- MnCuScGe2 (I-4m2): PET-OMat-S (machine-learned potential) (remark: without LO-TO splitting) highest-frequency Γ mode without LO–TO splitting 275 cm-1
- ordered Ga0.75Al0.25N (I-42m), uniaxial strain ∥ [001]: -1.5%: CHGNet 0.3.0 (machine-learned potential) (remark: without LO-TO splitting) highest-frequency Γ mode without LO–TO splitting 636 cm-1
- Ba2CuO3 (Immm), -1% uniaxial strain along [001]: PBEsol (remark: without LO-TO splitting) highest-frequency Γ mode without LO–TO splitting 489 cm-1
- Sc7InO12 (Pm): PBEsol (remark: without LO-TO splitting) highest-frequency Γ mode without LO–TO splitting 662 cm-1
- AgBa2PO6 (I4/m): SevenNet-l3i5 (machine-learned potential) (remark: doubtful: it relaxed to a cell whose proportions differ from the given one's by over 8%; without LO-TO splitting) highest-frequency Γ mode without LO–TO splitting 673 cm-1
- PdNbSi (P63/mmc): HSE06 (remark: without LO-TO splitting) highest-frequency Γ mode without LO–TO splitting 341 cm-1
- AcAgOSe (P4/nmm), +0.5% biaxial strain in the (110) plane: r2SCAN (remark: without LO-TO splitting) highest-frequency Γ mode without LO–TO splitting 424 cm-1
- GaRuSr2 (R3m), (0001) in-plane biaxial strain of +1.5%, no out-of-plane cell relaxation: PET-MAD-S 1.6 (machine-learned potential) (remark: without LO-TO splitting) highest-frequency Γ mode without LO–TO splitting 214 cm-1
- ordered Mg0.5Hg0.5S0.25Se0.75 (P3m1): HSE06 (remark: without LO-TO splitting) highest-frequency Γ mode without LO–TO splitting 350 cm-1
- TaNb2AsBi2 (Imm2): PBEsol (remark: without LO-TO splitting) highest-frequency Γ mode without LO–TO splitting 241 cm-1
- Mg2SrP2O8 (R-3), same cell size and shape as BaMg2P2O8: r²SCAN+D4 (remark: without LO-TO splitting) highest-frequency Γ mode without LO–TO splitting 1167 cm-1
- Au2Ti (I4/mmm): HSE06 (remark: without LO-TO splitting) highest-frequency Γ mode without LO–TO splitting 222 cm-1
- VRhBa2O6 (Fm-3m): PET-OMAD-S (machine-learned potential) (remark: without LO-TO splitting) highest-frequency Γ mode without LO–TO splitting 698 cm-1
- Ni4Mn3Co (P4/mmm), uniaxial strain ∥ [110]: +0.8%: PBEsol (remark: not the ground state; without LO-TO splitting) highest-frequency Γ mode without LO–TO splitting 285 cm-1
- Li2O (Pnma), -0.5% uniaxial strain along [010]: PBEsol (remark: without LO-TO splitting) highest-frequency Γ mode without LO–TO splitting 670 cm-1; vs expt.: unstrained Li2O (antifluorite, Fm-3m): highest zone-centre phonon = 520 cm⁻¹ (powder, Raman spectroscopy)
- CdTi2N (Cmcm): PBEsol (remark: without LO-TO splitting) highest-frequency Γ mode without LO–TO splitting 629 cm-1
- hcp Ru (P63/mmc), +3% uniaxial strain along [0001], other dimensions held: N12 (remark: without LO-TO splitting) highest-frequency Γ mode without LO–TO splitting 210 cm-1
- Cd3S2Te (R3m): r2SCAN (remark: without LO-TO splitting) highest-frequency Γ mode without LO–TO splitting 287 cm-1
- Pb4SnTe5 (R-3m), -2% biaxial strain in the (0001) plane: PBEsol (remark: without LO-TO splitting) highest-frequency Γ mode without LO–TO splitting 133 cm-1
- L10 IrV: HSE06 (remark: without LO-TO splitting) highest-frequency Γ mode without LO–TO splitting 258 cm-1
- PtRu2Hf3 (P4/mmm): PBEsol (remark: without LO-TO splitting) highest-frequency Γ mode without LO–TO splitting 189 cm-1
- KNa2ZnH5 (Immm), -0.5% biaxial strain in the (001) plane: r2SCAN (remark: without LO-TO splitting) highest-frequency Γ mode without LO–TO splitting 1291 cm-1
- YInO3 (Pna21), on the lattice of BiInO3: PBEsol (remark: without LO-TO splitting) highest-frequency Γ mode without LO–TO splitting 507 cm-1; vs expt.: unstrained YInO3 (P63cm): highest zone-centre phonon = 611 cm⁻¹ (powder, 295 K, Raman)
- HfSeH2 (Pmn21), uniaxial strain ∥ [100]: -2%: PBEsol (remark: without LO-TO splitting) highest-frequency Γ mode without LO–TO splitting 1463 cm-1